First-principles data

PET-OMAD-S (machine-learned potential) predicts that polydymite (trinickel tetrasulfide) has a V/N of 14.3 Å³ per atom. Measurements on it find a volume of 15.10 Å³/atom (diffraction).
MACE-MPA-0+D3(BJ) (machine-learned potential) gives Al2LuYO6 in P-3m1 (under biaxial strain of -0.8% in the (0001) plane) a V/N of 11.4 Å³ per atom.
PBE gives Y2Tl2S3O in Pm a V/N of 25.2 Å³ per atom.
MACE-MPA-0 (machine-learned potential) gives Ca4KAsO3 in P-6m2 (under biaxial strain of -3% in the (10-10) plane) a V/N of 23.4 Å³ per atom.
vdW-DF predicts that GeBi4Te7 in P-3m1 has a V/N of 36.9 Å³ per atom.
vdW-DF predicts that ZrTa2CN2 in Cm has a V/N of 12.8 Å³ per atom.
PBEsol predicts that AlAgPtCo in F-43m has a V/N of 13.9 Å³ per atom.
r²SCAN predicts that Re3B in Cmcm (ε_[100] = -1%, uniaxial) has a V/N of 12.3 Å³ per atom. In the lab, unstrained Re3B (Cmcm) shows a volume of 12.21 Å³/atom (diffraction).